| crystal | symmetry | case | theory | remark | result | measured |
|---|---|---|---|---|---|---|
| CdHgO2 | P4/mmm | - | GGA-PBEsol | - | electronic DOS in a window of about ±0.2 eV centered on the Fermi energy 0.170 states/eV per atom; ⟨vF⟩ 3.678 10⁵ m/s | - |
| La2Rh2In | P4/mbm | - | GGA-PBEsol | - | electronic DOS in a window of about ±0.2 eV centered on the Fermi energy 0.613 states/eV per atom | - |
| Ca2MoFeSi2 | P-4m2 | at 1.5 GPa | optB88-vdW | - | electronic DOS in a window of about ±0.2 eV centered on the Fermi energy 0.679 states/eV per atom; spin polarisation near the Fermi level 25.83 %; largest on-site spin moment 2.039 Bohr magnetons | - |
| hexagonal close-packed Rb | - | - | GGA-PBE | - | electronic DOS in a window of about ±0.2 eV centered on the Fermi energy 0.885 states/eV per atom; Hill-averaged shear modulus GH 1.05 GPa; E_VRH 2.81 GPa; elastic constant C11 4.57 GPa; elastic constant C12 2.57 GPa; elastic constant C13 1.47 GPa | Rb (bcc, Im-3m): shear modulus 0.91 GPa, Young's modulus 2.35 GPa (298 K) |
| HfZr2VN4 | Pmm2 | on the lattice of HfZr2TiN4 | LDA | - | electronic DOS in a window of about ±0.2 eV centered on the Fermi energy 0.479 states/eV per atom; spin polarisation near the Fermi level 14.56 %; largest on-site spin moment 0.524 Bohr magnetons | - |
| Hf2VCo | P4/mmm | - | r²SCAN | - | electronic DOS in a window of about ±0.2 eV centered on the Fermi energy 1.021 states/eV per atom; ⟨vF⟩ 3.253 10⁵ m/s | - |
| Hf2W2NbN5 | Cm | - | WC | - | electronic DOS in a window of about ±0.2 eV centered on the Fermi energy 0.300 states/eV per atom | - |
| ScIrSb | P-62m | - | r²SCAN | - | electronic DOS in a window of about ±0.2 eV centered on the Fermi energy 0.487 states/eV per atom | - |
| YNi2Si2 | I4/mmm | - | GGA-PBEsol | - | electronic DOS in a window of about ±0.2 eV centered on the Fermi energy 0.617 states/eV per atom; Hill-averaged shear modulus GH 74.95 GPa; E_VRH 192.5 GPa; elastic constant C11 250.2 GPa; elastic constant C12 71.25 GPa; elastic constant C13 114.7 GPa | - |
| Ni2GeSi | P21/m | -2.4% uniaxial strain along [100] | GGA-PBEsol | - | electronic DOS in a window of about ±0.2 eV centered on the Fermi energy 0.286 states/eV per atom; uniaxial stress (tension positive) -3.714 GPa | - |
| NiFe | P-6m2 | -2.4% uniaxial strain along [1-100], other dimensions held | GGA-PBE | - | electronic DOS in a window of about ±0.2 eV centered on the Fermi energy 0.894 states/eV per atom; ⟨vF⟩ 3.281 10⁵ m/s; spin polarisation near the Fermi level -51.28 %; largest on-site spin moment 2.445 Bohr magnetons; total energy per atom referenced to zero strain 6.207 meV/atom; uniaxial stress (tension positive) -6.821 GPa | unstrained NiFe (alloy, Fm-3m): ordered moment 2.6 μB (for Fe, neutron diffuse scattering) |
| NbPtSi2 | Pmmm | - | LDA | - | electronic DOS in a window of about ±0.2 eV centered on the Fermi energy 0.568 states/eV per atom; ⟨vF⟩ 4.963 10⁵ m/s | - |
| Zr2TaNbN4 | Pmm2 | - | r²SCAN+rVV10 | - | electronic DOS in a window of about ±0.2 eV centered on the Fermi energy 0.306 states/eV per atom | - |
| NbW4 | Fmmm | - | GGA-PBEsol | - | electronic DOS in a window of about ±0.2 eV centered on the Fermi energy 0.412 states/eV per atom | - |
| SnGe | R3m | +3% biaxial strain in the (0001) plane | GGA-PBEsol | - | electronic DOS in a window of about ±0.2 eV centered on the Fermi energy 0.182 states/eV per atom; half-trace of the in-plane stress tensor (compression negative) 2.606 GPa | - |
| MoReS4 | - | nanosheet | rSCAN | - | electronic DOS in a window of about ±0.2 eV centered on the Fermi energy 0.475 states/eV per atom | - |
| Nb2VRu3Si3 | Amm2 | - | GGA-PBEsol | - | electronic DOS in a window of about ±0.2 eV centered on the Fermi energy 0.819 states/eV per atom | - |
| LaScTiBiO6 | Pm | - | optB86b-vdW | doubtful | electronic DOS in a window of about ±0.2 eV centered on the Fermi energy 0.041 states/eV per atom | - |
| Cu2CdGeO4 | P-3m1 | on the lattice of Cu2PbGeO4 | r²SCAN | - | electronic DOS in a window of about ±0.2 eV centered on the Fermi energy 0.496 states/eV per atom; spin polarisation near the Fermi level -59.80 %; largest on-site spin moment 0.227 Bohr magnetons | - |
| Zr2NiP | P21/m | +2.4% biaxial strain in the (001) plane | r²SCAN | - | electronic DOS in a window of about ±0.2 eV centered on the Fermi energy 0.716 states/eV per atom | - |
| Ta2VC3 | Immm | +1.2% biaxial strain in the (001) plane | r²SCAN+rVV10 | - | electronic DOS in a window of about ±0.2 eV centered on the Fermi energy 0.438 states/eV per atom | - |
| CoCu | P-6m2 | +2.25% biaxial strain in the (10-10) plane | r²SCAN | - | electronic DOS in a window of about ±0.2 eV centered on the Fermi energy 0.513 states/eV per atom; ⟨vF⟩ 5.371 10⁵ m/s; spin polarisation near the Fermi level -44.97 %; largest on-site spin moment 1.881 Bohr magnetons | - |
| WVN2 | P63/mmc | +1.2% uniaxial strain along [11-20] | GGA-PBE | - | electronic DOS in a window of about ±0.2 eV centered on the Fermi energy 0.279 states/eV per atom; total energy per atom referenced to zero strain 2.301 meV/atom; uniaxial stress (tension positive) 6.792 GPa | - |
| La2Au3Sb | Pmm2 | -0.5% biaxial strain in the (001) plane | GGA-PBE | - | electronic DOS in a window of about ±0.2 eV centered on the Fermi energy 0.537 states/eV per atom; total energy per atom referenced to zero strain 0.494 meV/atom; half-trace of the in-plane stress tensor (compression negative) -0.503 GPa | - |
| rocksalt ScAs | - | -1% biaxial strain in the (001) plane | GGA-PBE | - | electronic DOS in a window of about ±0.2 eV centered on the Fermi energy 0.135 states/eV per atom; total energy per atom referenced to zero strain 2.944 meV/atom; half-trace of the in-plane stress tensor (compression negative) -2.277 GPa | - |
| Ti3Co2NiSi3 | Amm2 | +3% uniaxial strain along [100] | PW91 | - | electronic DOS in a window of about ±0.2 eV centered on the Fermi energy 0.708 states/eV per atom | - |
| MnAuCoNi5 | Pmmm | - | GGA-PBE | - | electronic DOS in a window of about ±0.2 eV centered on the Fermi energy 1.118 states/eV per atom; spin polarisation near the Fermi level -37.10 %; largest on-site spin moment 3.031 Bohr magnetons | - |
| RuCo3 | R-3m | -3% biaxial strain in the (0001) plane | optB88-vdW | - | electronic DOS in a window of about ±0.2 eV centered on the Fermi energy 1.342 states/eV per atom; ⟨vF⟩ 3.183 10⁵ m/s; spin polarisation near the Fermi level -26.66 %; largest on-site spin moment 1.507 Bohr magnetons | - |
| Hf4CN3 | C2/m | - | optB88-vdW | - | electronic DOS in a window of about ±0.2 eV centered on the Fermi energy 0.270 states/eV per atom | - |
| Ca2FeVO6 | P4/mmm | - | GGA-PBEsol | - | electronic DOS in a window of about ±0.2 eV centered on the Fermi energy 0.264 states/eV per atom; spin polarisation near the Fermi level -44.85 %; largest on-site spin moment 2.223 Bohr magnetons | - |
| Ti2CuAl | Cmmm | at 6 GPa | revTPSS | - | electronic DOS in a window of about ±0.2 eV centered on the Fermi energy 0.994 states/eV per atom; ⟨vF⟩ 3.102 10⁵ m/s | - |
| Ta2MoN3 | P-6m2 | at 4 GPa | LDA | doubtful: the average over energy may be far from the value at the Fermi level itself, and can even change the other way | electronic DOS in a window of about ±0.2 eV centered on the Fermi energy 0.371 states/eV per atom | - |